Calculated properties

Formula & Symmetry & Case & Method & Remark & Result & experiment \\
\hline
Hf2 S1 Se5 Zr1 & Cm & - & rVV10 & - & volume per atom 25.4 Å^3/atom & - \\
C1 S1 Y2 & R3m & ε$_{biax}$ = -2.25% in the (11-20) plane & DFT (r2SCAN) & - & total energy per atom referenced to zero strain 15.07 meV atom⁻¹; mean in-plane normal stress in the tension-positive convention -5.668 GPa & - \\
NiAs-type PtSn & P6$_3$/mmc & ε$_{biax}$ = +1.6% in the (11-20) plane & WC & - & mean density of states in a window of roughly ±0.2 eV centred on E$_F$ 0.395 states/eV per atom; ⟨v$_F$⟩ 9.127 10⁵ m/s; total energy per atom referenced to zero strain 4.978 meV atom⁻¹; mean in-plane normal stress in the tension-positive convention 2.473 GPa & - \\
RuGe$_2$ (ruthenium germanide) & C2/m & -0.5% axial strain in the [100] direction & DFT (r2SCAN) & - & lowest Γ-point phonon frequency excluding acoustic modes (imaginary reported as negative) 123.5 cm⁻¹ & - \\
Al-Ni compound Al$_3$Ni$_2$ & Immm & +2% biaxial (100) strain at constant perpendicular cell length & DFT-PBEsol & without LO-TO splitting & ω$_{max}$(Γ) 336 cm⁻¹ & - \\
WC-type MoN & - & - & PET-OMat-S (machine-learned potential) & - & lowest Γ-point phonon frequency excluding acoustic modes (imaginary reported as negative) 379.3 cm⁻¹ & - \\
Pd-Cu-Al compound Pd$_2$CuAl & Cmmm & - & hybrid DFT (HSE06) & - & calculated band gap 0.00 eV & - \\
Nb2TiSiC4 & P3m1 & +1.6% uniaxial strain along [11-20] & DFT (r2SCAN) & - & mean density of states in a window of roughly ±0.2 eV centred on E$_F$ 0.407 states/eV per atom; total energy per atom referenced to zero strain 1.599 meV atom⁻¹; uniaxial normal stress (compression negative) 2.465 GPa & - \\
B1 SrO & - & ε$_{biax}$ = +0.8% in the (001) plane & DD-r2SCANH & - & calculated band gap 6.05 eV & unstrained SrO (Fm-3m): band gap = 5.8 eV \\
N1 O2 & Im-3 & 3 GPa & rVV10 & - & volume per atom 11.2 Å^3/atom & N1 O2 (Im-3) at ambient pressure: volume = 12.94 Å³/atom (100 K, diffraction) \\
rutile-type RuO$_2$ & - & ε$_{biax}$ = -2.25% in the (001) plane & GFN1-xTB (tight binding) & without LO-TO splitting & ω$_{max}$(Γ) 597 cm⁻¹ & unstrained RuO2 (rutile, P42/mnm): highest zone-centre phonon = 715 cm⁻¹ (B2g, highest of Raman-active modes only, Raman scattering) \\
zinc blende Si$_{0.5}$Ge$_{0.5}$ & - & uniaxial strain ∥ [110]: +2.25%, transverse dimensions constant & DFT (r2SCAN) & - & calculated lowest direct band-gap energy E$_{dir}$ 1.779 eV & - \\
Ti-Nb-Sn compound Ti$_2$NbSn & Cmcm & - & DFT (r2SCAN) & - & mean density of states in a window of roughly ±0.2 eV centred on E$_F$ 0.847 states/eV per atom & - \\
Ti-Cu-Al compound Ti$_2$CuAl & P4/mmm & - & EAM (force field) & doubtful: it relaxed to a cell whose proportions differ from the given one's by over 8% & lowest Γ-point phonon frequency excluding acoustic modes (imaginary reported as negative) 152.7 cm⁻¹ & - \\
TaB (tantalum boride) & Cmcm & uniaxial strain ∥ [001]: +1.5%, transverse dimensions constant & hybrid DFT (HSE06) & - & mean density of states in a window of roughly ±0.2 eV centred on E$_F$ 0.188 states/eV per atom; ⟨v$_F$⟩ 7.230 10⁵ m/s; total energy per atom referenced to zero strain 4.457 meV atom⁻¹; uniaxial normal stress (compression negative) 8.450 GPa & - \\
Mn6InGaC2 & Fm-3m & -1% uniaxial strain along [001] & DFT-PBEsol & without LO-TO splitting & ω$_{max}$(Γ) 743 cm⁻¹ & - \\
BeCd$_5$Te$_6$ (beryllium cadmium telluride) & R3 & - & MACE-MPA-0+D3(BJ) (machine-learned potential) & - & G$_H$ 13.51 GPa; Young's modulus (Voigt–Reuss–Hill average) 36.57 GPa; second-order elastic constant C$_{11}$ 59.92 GPa; second-order elastic constant C$_{12}$ 35.29 GPa; second-order elastic constant C$_{13}$ 27.10 GPa; second-order elastic constant C$_{33}$ 74.96 GPa & - \\
Na$_3$YO$_3$ (sodium yttrium oxide) & Pm-3m & using the Na$_3$LaO$_3$ cell parameters & r2SCAN0 & - & calculated band gap 3.85 eV & - \\
ordered ScTe$_{0.5}$S$_{0.5}$ & P6$_3$/mmc & ε$_{biax}$ = -2.4% in the (0001) plane & hybrid DFT (HSE06) & - & volume per atom 20.1 Å^3/atom & - \\
CaCdCu$_4$O$_6$ (calcium cadmium copper oxide) & Pmm2 & - & optB88-vdW & - & volume per atom 12.2 Å^3/atom & - \\
RuPt2Zn & I-4m2 & - & hybrid DFT (HSE06) & without LO-TO splitting & ω$_{max}$(Γ) 222 cm⁻¹ & - \\
ScAuAg & P4/mmm & - & N12 & - & mean density of states in a window of roughly ±0.4 eV centred on E$_F$ 0.410 states/eV per atom & - \\
β-PtO2 & Pnnm & -1.5% uniaxial strain along [001] & PET-OMAD-S+D3(BJ) (machine-learned potential) & without LO-TO splitting & ω$_{max}$(Γ) 702 cm⁻¹ & unstrained PtO2 (α, P-3m1): highest zone-centre phonon = 560 cm⁻¹ (Eg, highest of Raman-active modes only, Raman scattering) \\
LuAgO (lutetium silver oxide) & P4/nmm & - & PBEsol+SOC & - & mean density of states in a window of roughly ±0.2 eV centred on E$_F$ 0.178 states/eV per atom & - \\
Cs1 H2 I4 Rb1 & I422 & - & DFT-PBEsol & without LO-TO splitting & ω$_{max}$(Γ) 902 cm⁻¹ & - \\
Al-Ru-Ga compound Al$_2$RuGa$_3$ & R-3m & - & PET-OMat-S (machine-learned potential) & without LO-TO splitting & ω$_{max}$(Γ) 336 cm⁻¹ & - \\
CsRbScInO4 & P2/m & - & SevenNet-0 (machine-learned potential) & without LO-TO splitting & ω$_{max}$(Γ) 467 cm⁻¹ & - \\
Sc-Al-Sn compound Sc$_6$AlSn & P4/mmm & - & DFT-PBEsol & - & bulk elastic modulus 69 GPa & - \\
Au3Cu & Pm-3m & -4.5% uniaxial strain along [111], other dimensions held & DFT (r2SCAN) & - & ⟨d$_{NN}$⟩ 2.752 Å; shortest Au–neighbor distance in the first coordination shell 2.752 Å; maximum distance from Au to its first-shell neighbors 2.836 Å & - \\
Sc-Cu-Pt-Sn compound ScCuPtSn & F-43m & - & rev-vdW-DF2 & - & heat of formation -0.60 eV/atom & - \\
Y-Pt-Zn compound Y$_2$Pt$_3$Zn & R-3m & - & hybrid DFT (HSE06) & - & calculated band gap 0.00 eV & - \\
K3SbTe4 & I-43m & - & DFT-PBEsol & - & heat of formation -0.62 eV/atom & - \\